Task: estimate the r2SCAN result for ScHf4TaGe4 (P4/m).
Answer: density ρ 11.08 g cm⁻³, signed distance to the hull of all other phases (positive above) 39 meV atom⁻¹, cohesive energy of the solid 6.01 eV per atom and electronic density of states at the Fermi level N(E_F) 0.58 per eV per atom

Q: What does r2SCAN+rVV10 give for the (010) surface of LiScSiO4 (Pnma) (remark: about 0.7 eV less on a face of like energy)?
A: The electron affinity E_ea calculated with a semilocal XC functional is 1.92 eV and the ionisation potential from a semi-local functional is 7.22 eV.

Task: estimate the r2SCAN result for Hf2Ni3Si (R-3m).
Answer: magnetic moment 0.00 μB/atom

Q: What does r2SCAN+DMFT at 600 K with a fixed double counting give for nickel (double counting: fixed, kelvin: 600, wavelength: 633)?
A: The energy gap of the paramagnetic phase in the DMFT optical-response calculation is 0.0 eV, the DMFT reflectance at 633 nm is 67 %, the optical absorption coefficient α at λ = 633 nm (DMFT) is 77.3 per μm, the ∫σ_DMFT(ω)dω/∫σ_band(ω)dω for ħω below 0.5 eV is 70 %, the solar absorptivity of the planar metal surface from dynamical mean-field theory is 31 % and the visible light transmittance of a 10 nm metal film (DMFT) is 29 %.
When Ni (Fm-3m) is measured, the band gap is 0 eV (a metal, no gap).

Q: What does HSE06 give for Zn2SiS4 (I-42m)?
A: The theoretical electronic band gap is 4.11 eV.

Q: What does r2SCAN give for CsMn2P2 (I4/mmm)?
A: The modulus of elasticity in shear is 23 GPa and the elastic modulus (E) is 56 GPa.

Task: estimate the r2SCAN result for Ru63Sb (Fmm2).
Answer: atomic volume 13.6 Å3/atom

Task: estimate the r2SCAN result for EuAu2Hg (Cmcm) (remark: the magnetic order is undecided).
Answer: magnetic moment 0.00 μB/atom